| Formula | Symmetry | System | experiment | Functional | Remark | Result |
|---|---|---|---|---|---|---|
| SrAg₂ | Imma, no. 74 | - | - | r2SCAN | - | enthalpy of formation -0.29 eV/atom |
| Na₆O(SO₄)₂ | Fm3̄m, no. 225 | - | - | r2SCAN+rVV10 | - | bulk elastic modulus 52 GPa |
| Hf₃Cu₃N | Fd3̄m, no. 227 | - | - | r2SCAN | - | enthalpy of formation -0.70 eV/atom |
| Ni₄Zn₃Si | Im3̄m, no. 229 | - | - | r2SCAN | - | average volume per atom 11.3 Å^3/atom |
| PbS₃ | P2₁/m, no. 11 | - | - | optB86b-vdW | - | enthalpy of formation -0.23 eV/atom |
| TeSe₃O | P1, no. 1 | substitutional Ge impurity at the Te site | - | r2SCAN+rVV10, against HSE06's band edges | - | acceptor transition level relative to the valence band maximum 0.99 eV; deepest defect level measured from the nearest band edge 0.85 eV |
| LaAsTe | Pnma | - | - | the study of doping limits (r2SCAN, against HSE06's band edges) | - | n-type doping limit (E_CBM − E_F) -0.71 eV; p-type Fermi level limit above E_v -0.37 eV |
| Ni₇Si(331) surface | Fm3̄m, no. 225 | - | - | r2SCAN | - | surface energy 2.39 J m⁻² |
| ZnSiAsP(223̄) surface | Cc, no. 9 | - | - | r2SCAN | - | surface energy 0.91 J m⁻² |
| HoCr₄Al₈ | I4/mmm, no. 139 | - | - | r2SCAN | 4f moments left out | magnetic moment per atom 0.00 μB per atom |
| Cs₂WSe₄(102) surface | Pnma, no. 62 | - | - | r2SCAN+rVV10 | - | surface energy 0.23 J m⁻² |
| TaGeSi | P3₂12, no. 153 | - | - | r2SCAN | - | crystal density 10.25 g cm⁻³; ΔE vs. competing phases 84 meV atom⁻¹; cohesive energy 5.80 eV/atom; DOS at E_F 0.40 per eV per atom |
| Hg₃Al₂Se₆ | C2, no. 5 | neutral Se vacancy, μ_Se at the Se-rich limit | - | r2SCAN | - | defect formation enthalpy ΔH_f 1.61 eV |
| ordered GeTe₀.₇₅Se₀.₂₅ | P2/c, no. 13 | - | - | HSE06 | - | HSE06 hole complexity factor 2.7; HSE06 hole effective mass along the lightest direction 0.06 m_e; HSE06 hole effective mass along the heaviest direction 0.36 m_e; HSE06 minimum direct VB1–VB2 splitting near the VBM 0.04 eV; assured p-type complexity factor at the HSE06 level 2.7; assured DOS mass m_d* for holes from HSE06 0.19 m_e |
| Na₃Ti₂Si₂O₈(PO₄) | Cc, no. 9 | - | - | r2SCAN+rVV10 | - | enthalpy of formation -2.88 eV/atom |
| Ca₂AlO₃I | P4/nmm, no. 129 | - | - | r2SCAN | - | bulk elastic modulus 43 GPa |
| Li4Ni3V3Sb2O16 | C2/m | - | - | r2SCAN+U | - | theoretical band-gap energy 0.26 eV |
| Hf₂Sb₃Te(110) surface | Pnnm, no. 58 | - | - | r2SCAN+rVV10 | - | work function Φ 4.48 eV |
| Y₃Pd₂Ag₃(041) surface | Cmcm, no. 63 | - | - | r2SCAN+rVV10 | - | surface energy 1.32 J m⁻² |
| Cu4TiS4 | I-42m | - | - | an optimally tuned hybrid with spin-orbit coupling | - | theoretical band-gap energy 2.40 eV |
| ZnS₂O₆F₂ | P3̄, no. 147 | - | - | r2SCAN+rVV10 | - | average volume per atom 12.8 Å^3/atom |
| ZrTe7S8O32 | P1 | - | - | HSE06 | - | enthalpy of formation -1.14 eV/atom |
| magnesium hydride | Pbca, no. 61 | - | - | a fit to the RPA's screening (on r2SCAN's bands) | - | screening wave vector 1.21 Å⁻¹ |
| Nb₂Ir₆B(111) surface | Fm3̄m, no. 225 | - | - | r2SCAN | - | work function Φ 5.21 eV |
| famatinite-type In₀.₇₅Ga₀.₂₅As | - | - | In0.75Ga0.25As (alloy, F-43m): band gap = 0.57 eV (13 K, photoluminescence) | HSE06 | - | theoretical band-gap energy 0.61 eV |
| Sr₄Pd₃Ge(001) surface | Pmm2, no. 25 | - | - | the study of adsorption in BEEF-vdW (on RPBE's structures) | - | BEEF-vdW ensemble uncertainty in the H adsorption energy 0.07 eV; BEEF-vdW uncertainty in the adsorption energy of CO 0.16 eV; standard deviation of E_ads(H) − E_ads(CO) over the BEEF-vdW ensemble 0.12 eV |
| NiZnSb | F-43m | interstitial Se | - | r2SCAN | - | change in total magnetic moment of the cell on adding one Se atom 0.00 Bohr magnetons |
| zircon-type scandium vanadate | - | substitutional Ti impurity at the vanadium site | - | r2SCAN, against HSE06's band edges | - | donor level below the CBM 2.94 eV; acceptor transition level relative to the valence band maximum 1.22 eV; deepest defect level measured from the nearest band edge 1.22 eV; photon energy ħω_max at the maximum of the defect emission band 2.53 eV; classical capture barrier 2.02 eV |
| Hf₄FeBi₂ | I4/mcm, no. 140 | - | - | r2SCAN | - | γ (most stable face and termination) 0.48 J m⁻²; electron work function for the energetically most favorable surface orientation and termination 4.73 eV |
| thulium titanate | Fd3̄m, no. 227 | - | - | r2SCAN | - | depth of the hole polaron level 1.56 eV; self-trapping energy for holes 0.428 eV |
| ScTi2Co3 | P4/mmm | - | - | r2SCAN+rVV10 | - | bulk elastic modulus 145 GPa |
| Ba2Si5N8 | Pmn21 | (001) surface | - | r2SCAN | may be polar | surface energy 2.02 J m⁻² |